compound & space group & system & experiment & theory & result \\
\hline
Pd$_{13}$Tl$_9$ & P$\bar{3}$m1 & - & volume 17.76 Å³/atom (diffraction) & DFT (r2SCAN) & volume 18.4 Å^3/atom \\
Cu$_2$SiSr & P6$_3$/mmc & - & - & DFT (r2SCAN) & formation energy -0.32 eV atom⁻¹ \\
CoFeRb$_2$Se$_4$ & Fddd & - & - & r²SCAN+rVV10 & ρλ along the worst axis 147 ×10⁻¹⁶ Ω m²; transport spin polarisation 100 % \\
Ag$_3$F$_7$Zn$_2$ & I4/mmm & - & - & DFT (r2SCAN) & shear modulus 17.2 GPa; E-modulus 48.4 GPa; Poisson ratio (ν) 0.41; density 6.15 g/cm³; bulk modulus under hydrostatic loading 86.2 GPa; Ranganathan–Ostoja-Starzewski anisotropy index 2.2 \\
SrMgIn2Ga & I-4m2 & - & - & DFT (r2SCAN) & principal EFG component V$_{zz}$ at the Sr site 2.58 ×10²¹ V/m²; η of the EFG at Sr 0.00; magnitude of C$_Q$(Sr) 19.0 MHz; maximum strontium nuclear quadrupole resonance (NQR) frequency 3.17 MHz; principal EFG component V$_{zz}$ at the Mg site -1.33 ×10²¹ V/m²; η of the EFG at Mg 0.00 \\
Fe$_3$Y & R$\bar{3}$m & - & saturation moment per atom 1.25 μB & DFT (r2SCAN) & magnetic moment per atom 1.62 Bohr magnetons per atom \\
Co$_3$Rh & P6$_3$/mmc & - & - & DFT (r2SCAN) & Co 3d electron count per atom (filled states) 7.7; centroid of the occupied Co 3d PDOS (E$_F$ = 0) -2.66 eV; Rh 4d electron count per atom (filled states) 8.4; centroid of the occupied Rh 4d PDOS (E$_F$ = 0) -3.05 eV \\
IrAsP & P21/c & 193Ir Mössbauer spectrum & - & DFT (r2SCAN) & Ir isomer shift δ (vs. Ir metal) 0.13 mm/s \\
Ga$_3$Pt$_2$Ti$_3$ & P$\bar{6}$2m & - & - & DFT (r2SCAN) & L* 79; a* coordinate in CIELAB color space 0.00; CIELAB b* 6; CIELAB chroma C* 6 \\
Cs2PuBr4 & I4/mmm & - & - & r²SCAN+U & calculated smallest direct band-gap energy E$_g$,dir 0.30 eV; calculated E$_g$ (with SOC) 0.00 eV \\
CrFeIr2 & Pmmm & - & - & DFT (r2SCAN) & average interband dielectric loss factor ε″ over the 800–2500 nm band 57 \\
PdSmTl & P$\bar{6}$2m & - & volume 22.42 Å³/atom (diffraction) & DFT (r2SCAN) & volume 22.9 Å^3/atom \\